{"compound": "SrSbAsO6", "space_group": "P312", "system": "F_i⁰, 27-atom cell, from the pure elements", "method": "r2SCAN meta-GGA", "defect formation energy [eV]": 0.03}
{"compound": "PbHfO3 (lead hafnate)", "space_group": "R-3", "system": "(11-20) surface, 11.0 Å film", "method": "HISS", "calculated smallest direct gap [eV]": 5.012, "experiment": "bulk PbHfO3 (perovskite, Pbam): band gap = 3.4 eV (optical measurement)"}
{"compound": "Cu2MgCa2", "space_group": "P-3m1", "method": "DFT-LDA", "DOS within ~0.4 eV of EF [states/eV per atom]": 0.686}
{"compound": "VNi2Al", "space_group": "P4/mmm", "method": "HISS", "DOS within ~0.4 eV of EF [states/eV per atom]": 0.497}
{"compound": "Li2NbF6", "space_group": "P-31m", "method": "PBEsol+DMFT", "max. long-lived d moment (PM state) [Bohr magnetons]": 0.938, "largest instantaneous d-shell magnetic moment [Bohr magnetons]": 1.327}
{"compound": "wurtzite-stannite HgCu2SiS4", "system": "Ge_Hg, 1 in 4", "method": "MACE-MPA-0 (machine-learned potential)", "substitution energy [eV]": 0.29}
{"compound": "ordered BaZr0.5Ti0.5O3", "space_group": "Fm-3m", "method": "PBEsol+U", "mean atomic volume [Å³ per atom]": 13.7}
{"compound": "Pd5YMg2", "space_group": "I4/mmm", "system": "Sn_Mg, 1 in 8", "method": "r2SCAN+rVV10", "DOS within ~0.4 eV of EF [states/eV per atom]": 0.315}
{"compound": "GaIn5As3Sb3", "space_group": "Cm", "system": "V_In⁰ (site 4 of 5), 36-atom cell", "method": "r2SCAN-L", "calculated ε(lowest unoccupied) − ε(highest occupied) [eV]": 0.000}
{"compound": "Ta2HfSi2", "space_group": "P4/mbm", "system": "V_Hf⁰, 30-atom cell, from the pure elements", "method": "GGA-PBEsol", "defect formation energy [eV]": 3.65}
{"compound": "cubic rubidium hexafluorotitanate", "system": "V_Ti⁰, 36-atom cell, from the pure elements", "method": "SevenNet-0 (machine-learned potential)", "defect formation energy [eV]": 18.24}
{"compound": "Ni4Cu5", "space_group": "I4/mmm", "method": "r2SCAN-L", "total magnetic moment per atom [μB per atom]": 0.12}
{"compound": "(1 0 0) AlZnBaSi2 surface", "space_group": "I-4m2", "system": "8.9 Å film", "method": "HSEsol", "DOS within ~0.2 eV of EF [states/eV per atom]": 0.182}
{"compound": "PdIr2Y3", "space_group": "Cmmm", "system": "Pd_Y⁰ (8-fold site), 24-atom cell", "method": "GGA-PBEsol", "DOS within ~0.4 eV of EF [states/eV per atom]": 0.467}
{"compound": "D019 Fe3Ge", "system": "Mn_Ge, 1 in 6", "method": "GGA-PBEsol", "remark": "doubtful", "DOS within ~0.4 eV of EF [states/eV per atom]": 0.924, "spin polarization around the Fermi energy [%]": -8.10, "net spin magnetization integrated over the cell [Bohr magnetons]": 31.46, "largest single-site spin moment (m_max) [Bohr magnetons]": 2.843}
{"compound": "(11-20) CoRaO6At surface", "space_group": "P312", "system": "10.4 Å film", "method": "SCAN+rVV10", "remark": "doubtful: it includes the strain energy of another functional's geometry", "E_surf [J m-2]": 0.97}
{"compound": "PbGa3Zn6Sr3Ge2", "space_group": "Fmm2", "method": "GGA-PBEsol", "enthalpy of formation [eV atom⁻¹]": -0.37}
{"compound": "Mg14NbBi", "space_group": "P-6m2", "system": "neutral Mg vacancy (next to 12 Mg), 48-atom cell", "method": "r2SCAN+SOC", "DOS within ~0.4 eV of EF [states/eV per atom]": 0.453}
{"compound": "AlZn5Y6", "space_group": "Cmmm", "method": "PET-OMAD-S (machine-learned potential)", "remark": "without LO-TO splitting", "top zone-centre optical mode [cm⁻¹]": 249}
{"compound": "(1 1 0) GaZnPdRh surface", "space_group": "P4mm", "system": "8.6 Å film", "method": "TASK", "vacuum work function [eV]": 4.54}
{"compound": "(1 1 0) NiMn2Cr surface", "space_group": "Fm-3m", "system": "8.0 Å film", "method": "r2SCAN meta-GGA", "vacuum work function [eV]": 4.24}
{"compound": "MgCdS2", "space_group": "P-4m2", "system": "(100) surface, 10.2 Å film", "method": "HSE06 hybrid DFT", "calculated band-gap energy [eV]": 3.16}
{"compound": "(1 1 0) ZnCoY2 surface", "space_group": "P4/mmm", "system": "7.2 Å film", "method": "r2SCAN meta-GGA", "remark": "doubtful", "DOS within ~0.2 eV of EF [states/eV per atom]": 0.885}
{"compound": "Hg4Cd2Se5S", "space_group": "P1", "method": "MACE-MPA-0+D3(BJ) (machine-learned potential)", "enthalpy of formation [eV atom⁻¹]": -0.32}